Computed values

When hexagonal K1 P1 Zn1 in #187 is calculated with HSE06, the volume is 25 Å³ per atom. In the lab, K1 P1 Zn1 (P63/mmc) shows a volume of 24.48 Å³/atom (diffraction).
We ran r²SCAN on monoclinic Na2 O3 U1 in #12 and found that its volume is 14 Å³ per atom.
When tetragonal Cr1 Fe2 Rh1 in #139 is calculated with MACE-MPA-0 (machine-learned potential), the volume is 12 Å³ per atom.
We ran HSE06 on rhombohedral Co2 Ni1 Sc4 Zn1 in #166 (+1.5% strain applied along the [1-100] axis) and found that its volume is 16 Å³ per atom.
When Nb2Mo2AgCu3 in P4mm is calculated with PET-OMat-S (machine-learned potential), the volume is 16 Å³ per atom.
We ran r²SCAN on orthorhombic La2 Mn2 O5 in #55 and found that its volume is 13 Å³ per atom.
We ran PET-MAD-S 1.6 (machine-learned potential) on tetragonal As3 Pb1 Pd4 Sr2 in #115 and found that its volume is 21 Å³ per atom.
When rhombohedral Al3 In4 N2 P5 in #160 is calculated with PBEsol, the volume is 20 Å³ per atom.